Q: What does HSEsol give for hexagonal HgS (space group P63/mmc, #194)?
A: The calculated band gap is 0.00 eV.
In experiments on HgS (P3221), the band gap is 2.0 eV.

Q: What does PBEsol+SOC give for RuNiAl2 (space group P4/mmm)?
A: The calculated band gap is 0.00 eV.

Task: estimate the PBE result for alpha-Hf.
Answer: calculated band gap 0.00 eV
As measured, it has a band gap of 0 eV (a metal, no gap).

Q: What does HSE06 give for a sheet of SSeW (isotropic in-plane strain of +1.5%)?
A: The calculated band gap is 2.10 eV.

Task: estimate the PBE result for cubic HfN (space group Fm-3m, #225) (using the TiN cell parameters).
Answer: calculated band gap 0.00 eV

Q: What does HSE06 give for α-PbO (space group P4/nmm)?
A: The calculated band gap is 1.94 eV.
Measurements on it find a band gap of 1.96 eV (α, direct).

Q: What does PBEsol give for a sheet of CrI3 (+1.5% biaxial strain in its plane)?
A: The calculated band gap is 1.26 eV.

Q: What does PBE give for monoclinic Ga3In3P4Sb2 (space group Cm, #8) (using the In3Ga3As4Sb2 cell parameters)?
A: The calculated band gap is 0.00 eV.

Task: estimate the PBE0@PBE result for hexagonal AlB2GaN4 (space group P-6m2, #187) (at 4 GPa).
Answer: calculated band gap 4.47 eV

Task: estimate the HSE06 result for ZrPdSn (space group F-43m).
Answer: calculated band gap 0.66 eV

Q: What does SCAN give for orthorhombic Bi2Se3?
A: The calculated band gap is 1.04 eV.
Experiment gives Bi2Se3 (tetradymite, R-3m) a band gap of 0.27 eV (298 K).

Q: What does HSE06 give for a sheet of MoTe2?
A: The calculated band gap is 1.68 eV.